Q: What does r2SCAN meta-GGA give for orthorhombic CsFe2S3 (Cmcm)?
A: The mean atomic volume is 26 Å³ per atom.
In the lab, CsFe2S3 (Cmcm) shows a volume of 25.18 Å³/atom (diffraction).

Task: estimate the r2SCAN+rVV10 result for orthorhombic BiBr2SeTl (Pnma).
Answer: mean atomic volume 31 Å³ per atom

Task: estimate the r2SCAN+U result for monoclinic Ca2Fe2O5 (C2).
Answer: mean atomic volume 13 Å³ per atom
Experimentally, Ca2Fe2O5 (Pnma) has a volume of 12.40 Å³/atom (diffraction).

Q: What does DFT (PBE) give for orthorhombic GaK2LiP2 (Ibam)?
A: The mean atomic volume is 24 Å³ per atom.

Task: estimate the r2SCAN meta-GGA result for trigonal AcAlSi2 (P-3m1).
Answer: mean atomic volume 23 Å³ per atom

Q: What does r2SCAN+rVV10 give for monoclinic Cl2OTa (C2/m)?
A: The mean atomic volume is 20 Å³ per atom.

Q: What does r2SCAN+U give for tetragonal Cl6FeMn2 (P-421m)?
A: The mean atomic volume is 22 Å³ per atom.

Task: estimate the DFT (PBE) result for hexagonal GaKO4Si (P63).
Answer: mean atomic volume 15 Å³ per atom

Task: estimate the r2SCAN+rVV10 result for monoclinic FeK2SbSe4 (C2/m).
Answer: mean atomic volume 32 Å³ per atom

Task: estimate the r2SCAN meta-GGA result for half-Heusler BiCePt.
Answer: mean atomic volume 27 Å³ per atom

Task: estimate the r2SCAN+rVV10 result for Ba2Rh4GaSb (P-3m1).
Answer: mean atomic volume 24 Å³ per atom

Task: estimate the r2SCAN meta-GGA result for tetragonal AsBeTi (I4/mmm).
Answer: mean atomic volume 14 Å³ per atom

Task: estimate the r2SCAN meta-GGA result for cubic MgPt3S4 (Pm-3n) (spin-restricted).
Answer: mean atomic volume 18 Å³ per atom

Q: What does r2SCAN+U give for monoclinic HMnO2 (Pc)?
A: The mean atomic volume is 8 Å³ per atom.
When HMnO2 (Pnma) is measured, the volume is 8.72 Å³/atom (diffraction).

Task: estimate the DFT (PBE) result for YGa (Cmcm).
Answer: mean atomic volume 24 Å³ per atom
Measurements on YGa (Cmcm) find a volume of 23.79 Å³/atom (diffraction).

Task: estimate the r2SCAN meta-GGA result for orthorhombic Lu2O5SrZn (Immm).
Answer: mean atomic volume 13 Å³ per atom

Task: estimate the DFT (PBE) result for monoclinic BCl4K (Cc).
Answer: mean atomic volume 30 Å³ per atom

Task: estimate the HSEsol result for orthorhombic AuNa2P (Cmcm).
Answer: mean atomic volume 21 Å³ per atom

Q: What does r2SCAN+rVV10 give for hexagonal CCl2Cr2 (P63/mmc)?
A: The mean atomic volume is 15 Å³ per atom.

Q: What does r2SCAN meta-GGA give for orthorhombic BiCu2O4Tl (Imm2)?
A: The mean atomic volume is 14 Å³ per atom.

Q: What does r2SCANh give for orthorhombic NO2SrTa (Pmc21)?
A: The mean atomic volume is 13 Å³ per atom.

Task: estimate the r2SCAN meta-GGA result for monoclinic Cs3H6In (C2/m).
Answer: mean atomic volume 22 Å³ per atom

Task: estimate the HSE06 hybrid DFT result for monoclinic AuCuI4 (P2/c).
Answer: mean atomic volume 38 Å³ per atom

Task: estimate the r2SCAN+D4 result for orthorhombic ClIrTe (Pmmn).
Answer: mean atomic volume 24 Å³ per atom

Task: estimate the r2SCAN+rVV10 result for CrSCl (F-43m).
Answer: mean atomic volume 20 Å³ per atom

Task: estimate the r2SCAN+rVV10 result for orthorhombic K2Na2PdSe3 (Cmcm).
Answer: mean atomic volume 27 Å³ per atom

Task: estimate the HSE06 hybrid DFT result for tetragonal CuF5Rb2 (P4/mmm).
Answer: mean atomic volume 19 Å³ per atom

Task: estimate the r2SCAN+rVV10 result for tetragonal InNbTe4Tl2 (I-42m).
Answer: mean atomic volume 35 Å³ per atom

Q: What does r2SCAN+U give for BaFe2O4 (Pmna)?
A: The mean atomic volume is 15 Å³ per atom.
Measurements on BaFe2O4 (Cmc21) find a volume of 15.47 Å³/atom (diffraction).

Q: What does r2SCAN meta-GGA give for tetragonal HRbS2V2 (P4/mmm)?
A: The mean atomic volume is 18 Å³ per atom.

Task: estimate the DFT (PBE) result for tetragonal Cr4GeRh3 (P4/mmm).
Answer: mean atomic volume 13 Å³ per atom

Task: estimate the HSE06 hybrid DFT result for triclinic Mg4O12Si3Ti (P1).
Answer: mean atomic volume 11 Å³ per atom